DFT results

When Sr₅Ge₃ (space group I4/mcm, No. 140) is calculated with DFT-r2SCAN, the volume is 32.9 Å³ per atom. In experiments on it, the volume is 32.61 Å³/atom (298 K, diffraction).